{"compound": "Ir₃Mo", "space_group": "P6₃/mmc, no. 194", "system": "-0.75% biaxial strain in the (0001) plane", "method": "r²SCAN", "unit-cell edge length a [Å]": 5.462, "lattice constant c [Å]": 4.407, "crystal density [g cm⁻³]": 19.62, "average nearest-neighbor distance ⟨dNN⟩ [Å]": 2.709, "minimum distance from Ir to its nearest neighbors [Å]": 2.708, "d_max from Ir to its first coordination shell [Å]": 2.737, "lab value": "unstrained Ir3Mo (P63/mmc): a = 5.487, c = 4.385 Å (diffraction)"}
{"compound": "HfMoS4", "space_group": "R3m", "method": "r2SCAN+D3(BJ)", "cell volume per atom [Å3/atom]": 19.8}
{"compound": "Mg₂Cd₄STe₅", "space_group": "P3m1, no. 156", "method": "r2SCAN+D3(BJ)-ATM", "me* [m₀]": 0.14}
{"compound": "CuLa₂", "space_group": "P-3m1, no. 164", "method": "SCAN", "formation energy per atom [eV atom⁻¹]": 0.04}
{"compound": "gallium monoxide", "space_group": "Imm2, no. 44", "system": "-0.5% uniaxial strain along [010]", "method": "vdW-DF3-opt1", "strain energy Es [meV atom⁻¹]": 0.219, "axial stress under uniaxial loading (tensile positive) [GPa]": -0.443}
{"compound": "Al₃GaInP₅", "space_group": "R3m, no. 160", "method": "PET-MAD-S 1.6 (machine-learned potential)", "remark": "without LO-TO splitting", "top zone-centre optical mode [cm⁻¹]": 470}
{"compound": "wurtzite boron phosphide", "space_group": "P6₃mc, no. 186", "method": "WC", "cell volume per atom [Å3/atom]": 11.8, "lab value": "BP (F-43m): volume = 11.68 Å³/atom (diffraction)"}
{"compound": "In₃Al₃P₄As₂", "space_group": "P3m1, no. 156", "method": "r²SCAN", "incompressibility [GPa]": 75}
{"compound": "CdZn₃O₂S₂", "space_group": "C2, no. 5", "method": "HSE03", "calculated band gap [eV]": 1.92}
{"compound": "KH₂I", "space_group": "P2₁/m, no. 11", "method": "r2SCAN+D3(BJ)", "remark": "doubtful", "cell volume per atom [Å3/atom]": 28.0}
{"compound": "ordered Mo₀.₇₅W₀.₂₅O₃", "space_group": "P1, no. 1", "system": "+3% biaxial strain in the (001) plane", "method": "r²SCAN", "cell volume per atom [Å3/atom]": 13.5}
{"compound": "Ga₇P₂As₄Sb", "space_group": "R3m, no. 160", "method": "MACE-MPA-0 (machine-learned potential)", "lowest ω_opt(Γ) (< 0 if imaginary) [cm⁻¹]": 31.49}
{"compound": "MgBaO₂", "space_group": "P4/nmm, no. 129", "method": "PBEsol+D3(BJ)", "remark": "doubtful: it includes the strain energy of another functional's geometry", "formation energy per atom [eV atom⁻¹]": -2.89}
{"compound": "RhIrNb₂", "space_group": "P4/mmm, no. 123", "method": "SevenNet-0 (machine-learned potential)", "cell volume per atom [Å3/atom]": 16.2}
{"compound": "Al₄Ga₂N₅P", "space_group": "P3m1, no. 156", "system": "+1.5% biaxial strain in the (11-20) plane", "method": "HSE06", "calculated band gap [eV]": 0.00}
{"compound": "Ta2NbV3", "space_group": "R-3m", "method": "PBEsol", "incompressibility [GPa]": 206}